Computed values

Within MACE-MPA-0+D3(BJ) (machine-learned potential), ordered Cd₀.₈Zn₀.₂Te (R3m) is found to have a compression modulus of 41 GPa.
Within rVV10, HfWSe₄ (C2/m) is found to have a compression modulus of 40 GPa.
Within DFT-PBEsol, GaAl2As3 (C222) is found to have a compression modulus of 71 GPa.
NaLi₂LaP₂ (P3̄m1) was studied in DFT (LDA), where its compression modulus equals 59 GPa.
Within PET-OMat-S (machine-learned potential), Ag₃VTe₄ (P4̄3m) is found to have a compression modulus of 18 GPa.
Within DFT-PBEsol, CaWF6 (P312) is found to have a compression modulus of 32 GPa.
Within DFT-PBEsol, Ba2CaTe3 (P-3m1) is found to have a compression modulus of 35 GPa.
Within DFT-PBEsol, Nb₇Pt (P4/mmm) is found to have a compression modulus of 202 GPa.
La₂CuSi (Pmmm) was studied in DFT-PBEsol, where its compression modulus equals 61 GPa.
Within PET-MAD-S 1.6 (machine-learned potential), CsSrInBr₆ (P312) is found to have a compression modulus of 14 GPa.
TaAg2 (Cmcm) was studied in SOGGA, where its compression modulus equals 168 GPa.
Within PET-MAD-S 1.6 (machine-learned potential), Sr₂Cd₂SiGe (P4mm) is found to have a compression modulus of 48 GPa.
Within DFT-PBEsol, AlGaSe₅ (I4̄) is found to have a compression modulus of 26 GPa.
Cd₂MgZn₃O₆ (P1) was studied in MACE-MPA-0 (machine-learned potential), where its compression modulus equals 109 GPa.
Within DFT-PBEsol, HfIr3 (Pm-3m) is found to have a compression modulus of 311 GPa. Experiment gives it a bulk modulus of 297.9 GPa (sound velocity).
LiSrCuF₆ (P312) was studied in DFT (LDA), where its compression modulus equals 75 GPa.